Compound, Symmetry, System, Theory, Energy of formation [eV/atom], experimental value
PtBaSbF, P4/nmm, -, r2SCAN, -2.06, -
hafnium iron cobalt silicide (Hf₂FeCo₂Si), Cmcm, -, r2SCAN, -0.50, -
RhBaSbF, P4/nmm, NSP calculation, r2SCAN, -2.08, -
MnOF, C2/m, -, r²SCAN+U, -2.38, -
stannite-type AZTS, -, -, PBE, -0.38, -
sodium palladium gallium oxide (NaPd₂GaO₆), Cmcm, -, r2SCAN, -1.14, -
rubidium fluoride (RbF₃), P2₁3, -, r2SCAN, -1.55, -
ordered W₀.₅Mo₀.₅Si₂, P6₂22, -, PBE, -0.39, -
bismuth tungsten oxide, C2/m, -, r2SCAN, -1.82, "Bi2WO6 (Pca21): formation enthalpy -1441 kJ/mol, or -1.659 eV/atom (oxide-melt solution calorimetry)"
titanium oxide (Ti₅O₉), P4/m, -, r²SCAN+U, -3.15, Ti5O9 (P-1): formation enthalpy -4319.5 kJ/mol (298 K)
potassium lithium magnesium hydride (KLiMg₂H₆), P3̄1m, -, HSE06, -0.30, -
ThCm₂O₅, R3̄m, -, r2SCAN, -3.74, -